Computed values

Within DFT (PBEsol), ZnPbAs$_{2}$ [R3m, #160] is found to have an average DOS within approximately ±0.2 eV of the Fermi level of 0.140 states/eV per atom, a polycrystalline shear modulus in the Voigt-Reuss-Hill approximation of 22.59 GPa, a polycrystalline Young's modulus (Hill) of 59.38 GPa, an elastic stiffness constant C$_{11}$ of 92.98 GPa, an elastic stiffness constant C$_{12}$ of 41.85 GPa and an elastic stiffness constant C$_{13}$ of 28.62 GPa.

Within r2SCAN meta-GGA, PbHfO3 [P21/m] is found to have an enthalpy of formation of -2.8 eV/atom.

Within r²SCAN+D3(BJ)-ATM, RbScS$_{2}$O$_{8}$ [P$\bar{3}$m1, #164] is found to have a static relative permittivity of 7.

Within PET-OMAD-S (machine-learned potential), InAl$_{2}$P$_{3}$ [Pmn2$_{1}$, #31] is found to have an atomic volume of 22 Å3/atom.

Within r2SCAN meta-GGA, BaB2ZrS3O3 [P1] is found to have an atomic volume of 18 Å3/atom.

Ba2In2O5 [C2/m] was studied in r2SCAN meta-GGA, where its calculated lowest direct band-gap energy E$_{dir}$ equals 2.347 eV. Measurements on Ba2In2O5 (Ima2) find an optical gap of 2.94 eV (at an unstated temperature, by diffuse reflectance spectroscopy, on a polycrystal).

Within r2SCAN meta-GGA, CsH$_{2}$I [Pmmn, #59] is found to have an atomic volume of 32 Å3/atom.

Within r2SCAN meta-GGA, TiW$_{2}$Ga [P4/mmm, #123] is found to have a crystallographic density D$_{x}$ of 12.99 g/cm3, an average nearest-neighbor distance of 2.688 Å, an a-axis lattice constant of 3.801 Å, a lattice parameter c of 4.294 Å and a mean bond length between the W site and its 12 nearest neighbours of 2.808 Å.